LaIrAsO (P4/nmm): calculated and measured properties

Lattice constant c: lab: 8.557 Å | calculated: r2SCAN meta-GGA 8.68 Å
Lattice constant a: lab: 4.087 Å | calculated: r2SCAN meta-GGA 4.09 Å